First-principles data

In3GaP4 (space group P-43m); hybrid DFT (HSE06); calculated VBM–CBM gap: 1.6 eV; vs experimental value: In0.75Ga0.25P (P63mc): band gap = 1.6 eV (nanostructure, 10 K, photoluminescence assigned to band-to-band emission)
trigonal Pd2InSe3 (palladium indium selenide) (space group P-3m1); hybrid DFT (HSE06); calculated VBM–CBM gap: 0.0 eV
monoclinic cesium fluorochromate (space group Cc); HSE06+D3; calculated VBM–CBM gap: 4.6 eV
monoclinic Ag3SnP7 (silver tin phosphide) (space group P21/m); DD-r2SCANH with spin-orbit coupling; calculated VBM–CBM gap: 1.0 eV
orthorhombic ordered Mg0.5Hg0.5Se (space group Pmn21); hybrid DFT (HSE06); calculated VBM–CBM gap: 1.3 eV
LaY2Ge4 (space group Immm); DFT (r2SCAN); calculated VBM–CBM gap: 0.0 eV
tetragonal lithium nitridoborate (space group P42/mnm); optB86b-vdW; calculated VBM–CBM gap: 3.5 eV
orthorhombic Cu2 O3 Si1 (space group Cmc21); hybrid DFT (HSE06); calculated VBM–CBM gap: 2.9 eV
orthorhombic BaAu2SnS4 (barium gold tin sulfide) (space group C2221); hybrid DFT (HSE06); calculated VBM–CBM gap: 1.5 eV
monoclinic La3InTe6 (lanthanum indium telluride) (space group P21/m); DD-RSH-CAM with spin-orbit coupling; calculated VBM–CBM gap: 0.9 eV
ErVO4 (space group I41/a); DD-r2SCANH (remark: 4f levels left out); calculated VBM–CBM gap: 5.0 eV
monoclinic As3 Bi4 Se1 (space group Pm); DFT (PBEsol); calculated VBM–CBM gap: 0.0 eV
rhombohedral KScO2 (potassium scandium oxide) (space group R-3m); an optimally tuned hybrid; calculated VBM–CBM gap: 6.3 eV
AgAl3As2Te2 (space group C2); r2SCAN+rVV10; calculated VBM–CBM gap: 1.5 eV
rhombohedral Ba6In2O (barium indium oxide) (space group R-3); hybrid DFT (HSE06); calculated VBM–CBM gap: 0.0 eV
zinc blende magnesium selenide (space group F-43m); hybrid DFT (HSE06); calculated VBM–CBM gap: 3.6 eV; vs experimental value: band gap = 4.05 eV (zinc blende, 300 K)
tetragonal MgPd intermetallic (space group P4/mmm); DFT (r2SCAN); calculated VBM–CBM gap: 0.0 eV
chalcopyrite copper indium sulfide (space group I-42d); hybrid DFT (HSE06); calculated VBM–CBM gap: 1.2 eV; vs experimental value: band gap = 1.5 eV (optical absorption and thermoreflectance)
orthorhombic Nd3AlSe6 (neodymium aluminum selenide) (space group Cmc21); hybrid DFT (HSE06) (remark: 4f levels left out); calculated VBM–CBM gap: 2.5 eV
rhombohedral C1 Cl1 La2 (space group R-3m); DFT (r2SCAN); calculated VBM–CBM gap: 0.0 eV
Lu2UO6 (space group P321); DFT (r2SCAN); calculated VBM–CBM gap: 2.2 eV
monoclinic Al2 Be1 N4 Si1 (space group Pc); hybrid DFT (HSE06); calculated VBM–CBM gap: 6.4 eV
Mg2SeS (space group P-4m2); DD-RSH-CAM with spin-orbit coupling; calculated VBM–CBM gap: 4.7 eV
orthorhombic Sc2Se (scandium selenide) (space group Pnma); DFT (r2SCAN); calculated VBM–CBM gap: 0.0 eV